First-principles data

Crystal	Space group	Case	Method	Remark	Result	experiment
Sr2BiNbO6	C2/m	-	r2SCAN0	-	computed band gap 3.96 eV	-
Ru2B3	P63/mmc	at 10 GPa	PBEsol	-	computed band gap 0.00 eV	-
Ba2Mg2AsSbF2	P4mm	-	MGGAC	-	mean electron effective mass 0.40 electron masses	-
AgCuHgSnTe4	I-4	-3% uniaxial strain along [100]	PBEsol	-	volume 31.0 Å³ per atom	-
lithium iodate	P6_3	-	LDA	-	volume 12.1 Å³ per atom	volume = 13.44 Å³/atom (diffraction)
zinc polonide	F-43m	-	PBEsol	-	bulk modulus 43 GPa	-
Co3Ni8	C2/m	-	PBEsol	-	volume 10.4 Å³ per atom	-
RbKLiP	P6_3mc	-	LDA	doubtful: it relaxed to a cell whose proportions differ from the given one's by over 8%	volume 27.2 Å³ per atom	-
Zr2MnZn	P4/mmm	at p = 7.5 GPa	PBEsol	-	volume 15.8 Å³ per atom	-
Ni2Cu3Pt3Al2	Pm	-	r2SCAN+rVV10	doubtful: it includes the strain energy of another functional's geometry	formation energy -0.25 eV per atom	-
iron(II) diphosphate	C2/m	+1% [010] uniaxial strain	PBE0	-	largest spin moment on one atom 3.521 μB	-
C18H12N2Se2	C2	-	HSE06+D3(BJ)	doubtful: it includes the strain energy of another functional's geometry	formation energy 0.10 eV per atom	-
Hg3RbNa2BiAs	P3m1	-	PBEsol	-	volume 30.0 Å³ per atom	-
Li2ZnGeS4	Ama2	-	BEEF-vdW	doubtful: it includes the strain energy of another functional's geometry	formation energy -0.97 eV per atom	-
V5Te4	I4/m	[001], [110] shear strain component = +2.25%	optB88-vdW	-	net magnetic moment 0.06 μB per atom	-
LaNbVSi2C	P4/mmm	at p = 15 GPa	PBEsol	-	volume 15.0 Å³ per atom	-